At the PBEsol+DMFT level, Hf2VSSe5 (P3m1) shows a computed energy band gap of 0.00 eV. According to HSEsol, VC (P63/mmc) (started as NiAs type) has a computed energy band gap of 0.00 eV. When VC (NaCl type, Fm-3m) is measured, the band gap is 0 eV (a metal, no gap). According to HISS, ordered Sr₀.₂Ca₀.₈Ag (P4/mmm, tetragonal) has a computed energy band gap of 0.00 eV. According to PBEsol, Hf3ZrS8 (R-3m) has a computed energy band gap of 0.67 eV. At the WC level, KBiSSe (R3m, rhombohedral) (R3m-ordered, unlike-pair fraction 33%) shows a computed energy band gap of 1.18 eV. According to GAM, ordered Ta₀.₅Nb₁.₅CN (P3m1, trigonal) has a computed energy band gap of 0.00 eV. According to PBEsol, PbHgS₂ (P3m1, trigonal) has a computed energy band gap of 0.60 eV. According to HSE06, RbKHfCl6 (I-4) has a computed energy band gap of 5.66 eV. At the HSE06 level, Li₆UO₆ (hexalithium uranate) (R-3m, rhombohedral) (+1% uniaxial deformation along [1-100]) shows a computed energy band gap of 4.05 eV. At the LDA level, Mg₂AuInS₄ (I-42m, tetragonal) (under biaxial strain of +3% in the (001) plane, other dimensions fixed) shows a computed energy band gap of 1.02 eV. At the M06-SX level, γ-GeSe (P63mc) shows a computed energy band gap of 0.31 eV. Measurements on GeSe (P63mc) find an optical gap of 0.5 eV (nanostructure, doped, 295 K, synchrotron FTIR absorbance). At the r2SCAN+SOC level, HfAu₂ (I4/mmm, tetragonal) (at 6 GPa) shows a computed energy band gap of 0.00 eV. According to vdW-DF-cx, Rh4CuZnGa2 (P4/mmm) has a computed energy band gap of 0.00 eV. At the PBEsol level, Ti₆AlGa₂N₃ (C2/c, monoclinic) shows a computed energy band gap of 0.00 eV. At the HSE06 level, Rb₂AgF₅ (P4/mmm, tetragonal) (remark: doubtful) shows a computed energy band gap of 0.41 eV. According to DD-r2SCANH, SrPbZn₂O₂S₂ (P3m1, trigonal) (+2.4% uniaxial deformation along [11-20]) has a computed energy band gap of 3.68 eV. According to PBEsol+D3, SrO (strontium oxide) (Pm-3m, cubic) (at 5 GPa) has a computed energy band gap of 2.55 eV. Experimentally, SrO (phase not stated) at ambient pressure has a band gap of 5.7 eV (indirect, approximate). According to HSE06, LaAlTeSe (Pm, monoclinic) (-2.25% uniaxial deformation along [010]) has a computed energy band gap of 0.61 eV. At the SCAN+rVV10 level, SrTaNO2 (Ima2) (-4.5% biaxial strain in the (001) plane) shows a computed energy band gap of 1.15 eV. When unstrained SrTaNO2 (perovskite, I4/mcm) is measured, the optical gap is 2.2 eV (diffuse reflectance). At the r²SCAN level, CuAgAl₂Te₄ (P1, triclinic) (biaxially strained by +2% in the (001) plane) shows a computed energy band gap of 0.36 eV. According to mBEEF, C3H5N3O4 (Cc) (at 3 GPa) has a computed energy band gap of 3.82 eV. At the GW (G0W0 from r2SCAN) level, ordered In₀.₃₇₅Al₀.₆₂₅Sb₀.₈₇₅As₀.₁₂₅ (R3m, rhombohedral) shows a computed energy band gap of 0.47 eV. At the PBEsol+DMFT level, VBSbO (P4/nmm) shows a computed energy band gap of 0.00 eV. According to PBEsol, CdSiSbAs (I2₁2₁2₁, orthorhombic) (remark: doubtful: the gap is so narrow that the bands may be crossed or inverted) has a computed energy band gap of 0.11 eV. According to HLE16, stannite Cu2CdSiTe4 (I-42m) (-4.5% biaxial strain in the (100) plane) has a computed energy band gap of 0.93 eV. According to PBEsol, cubic Laves phase TmAl₂ has a computed energy band gap of 0.00 eV. According to AM05, ordered Cd₀.₂₅Mg₀.₅Zn₀.₂₅S (P3m1, trigonal) has a computed energy band gap of 2.08 eV. According to vdW-DF2, Y₂SSe₂ (R3m, rhombohedral) (constrained to the Bi₂SSe₂ lattice) has a computed energy band gap of 2.26 eV. At the HSE06 level, Au2SnSb (Pmc21) shows a computed energy band gap of 0.00 eV. At the WC level, ZnNbF6 (Fm-3m) shows a computed energy band gap of 0.00 eV. According to r²SCAN, YCo₃ (R-3m, rhombohedral) (+2.4% uniaxial deformation along [0001]) has a computed energy band gap of 0.00 eV. At the HSE06 level, InSbS2 (P2/m) shows a computed energy band gap of 0.00 eV.